Formula	Symmetry	Case	lab value	Theory	Result
cobalt antimony sulfide	No. 14	-	CoSbS (Pbca): optical gap = 0.62 eV (roughly, below 200 K, by extrapolating the optical absorption edge, on a single crystal)	DFT-LDA	calculated E_g 0.0 eV
Rb2YScS4(11-20) surface	No. 164	film 9.8 angstroms in thickness	-	PET-OMat-S (machine-learned potential)	γ_surf 0.5 J/m2
Ta3Sn	No. 223	-	-	DFT-LDA	electronic density of states near the Fermi level (within about 0.4 eV) 1.041 states/eV per atom
Zr2Co3Al	No. 194	-	-	PET-OMat-S (machine-learned potential)	elastic stiffness coefficient c44 40.96 GPa; Poisson's ratio (Voigt–Reuss–Hill average) 0.307; longitudinal wave velocity of the polycrystalline aggregate 5.856 km s⁻¹; transverse wave speed c_T in a polycrystalline solid 3.089 km s⁻¹; Debye temperature (elastic) 422.9 K
FeZn2Al6	No. 189	neutral Zn_Al center (13-fold site), 27-atom supercell, referenced to the pure elements	-	DFT (PBEsol)	ΔE_f 0.3 eV
FePt2Ni2(11-20) surface	No. 160	film 9.3 angstroms in thickness	-	EAM (force field)	γ_surf 2.5 J/m2
Zn2Si2As3Sb	No. 5	-	-	RS-DDH	calculated widest gap in the density of states around E_F 1.091 eV; calculated energy of the lowest unoccupied state relative to the highest occupied state 1.091 eV
Ba2PbBr3I3	No. 189	-	-	AM05	Debye temperature (elastic) 160.2 K
zincblende aluminum arsenide	No. 216	Bi_As center, 1 in every 27 substituted	undoped AlAs (F-43m): band gap = 2.15 eV (300 K)	M08-SO	calculated widest gap in the density of states around E_F 3.949 eV; calculated energy of the lowest unoccupied state relative to the highest occupied state 3.949 eV
Zr4N5(100) surface	No. 87	film 3.6 angstroms in thickness	-	DFT (r2SCAN)	calculated E_g 0.0 eV
cesium dibromoiodide(10-10) surface	No. 166	film 11.1 angstroms in thickness	-	DFT (r2SCAN)	ionization energy 6.1 eV
CsBiNb2O7	Pmc21	neutral Nb vacancy, 44-atom cell	-	vdW-DF-cx	net μ_spin per cell 3 μ_B; max. atomic spin moment m_s 0.967 μ_B